Simulation summary

tetragonal MoAg (P4/nmm), on the lattice of ZrAg by PBEsol => D(E) averaged from about 0.2 eV below to about 0.2 eV above EF 0.987 states/eV per atom, Fermi velocity averaged over the Fermi surface 3.615 10⁵ m/s, polarization-averaged intraband plasma energy 4.766 eV, ab-plane unscreened plasma frequency 4.870 eV, unscreened plasma frequency along c 4.550 eV, directionally averaged resistivity–mean free path product 9.958 10⁻¹⁶ Ω m²
zinc-blende ZnSe by LDA => volume 21.6 Å³/atom; vs experiment: volume = 22.76 Å³/atom (diffraction)
trigonal ordered Sc0.5Al0.5N (P3m1), -4.5% biaxial strain in the (0001) plane by PBEsol => strain perpendicular to the (0001) plane 5.325 %
SrCd2P2 (P-3m1) by PBEsol => lowest Γ-point phonon frequency excluding acoustic modes (imaginary reported as negative) 71.66 cm⁻¹, mean κ_lat (T = 300 K) 4.146 W/m·K, κL perpendicular to c at 300 K 4.594 W/m·K, κL,c(300 K) 3.250 W/m·K, average κL at 300 K (isotopically pure) 4.259 W/m·K
trigonal Zr4Al2CN (P-3m1) by WC => D(E) averaged from about 0.2 eV below to about 0.2 eV above EF 0.391 states/eV per atom
cubic CaF2 (Fm-3m), at 20 GPa by PBE0@PBE => computed direct band gap 11.63 eV; vs experiment: CaF2 (Fm-3m) at ambient pressure: smallest direct gap = 12.1 eV (far-UV reflectance)
half-Heusler YNiSb, -1.5% uniaxial strain along [001] by LDA => volume 19.7 Å³/atom; vs experiment: unstrained YNiSb (F-43m): volume = 20.96 Å³/atom (diffraction)
rock-salt TiC (Fm-3m), -0.8% biaxial strain in the (110) plane by GFN1-xTB (tight binding) => strain energy 1.903 meV atom⁻¹, half-trace of the in-plane stress tensor (compression negative) -4.053 GPa